First-principles data

r2SCAN+D3(BJ)-ATM predicts that ZrZn₂Si (zirconium zinc silicide) (P4/mmm) (on the lattice of TiZn2Si) has a DOS near EF (about ±0.2 eV) of 0.200 states/eV per atom, a ⟨vF⟩ of 9.587 10⁵ m/s, a Drude plasma energy ħω_p averaged over directions of 6.209 eV, an ωp (basal plane) of 6.619 eV, a c-axis unscreened plasma energy of 5.297 eV and a directionally averaged resistivity–mean free path product of 13.65 10⁻¹⁶ Ω m². SOGGA predicts that Sc₂PbTiO₆ (scandium lead titanium oxide) (R3) has a me* of 2.95 m0. PBEsol0 predicts that hexagonal cadmium telluride (+0.75% biaxial strain in the (11-20) plane) has a theoretical E_gap of 1.82 eV. Experiment gives CdTe (wurtzite, P63mc) a band gap of 1.53 eV (nanostructure, micro-photoluminescence). HSEsol predicts that FMnSe (P3m1) (+0.75% shear strain between [11-20] and [1-100]) has a highest spin magnetic moment among all atomic sites of 4.162 Bohr magnetons.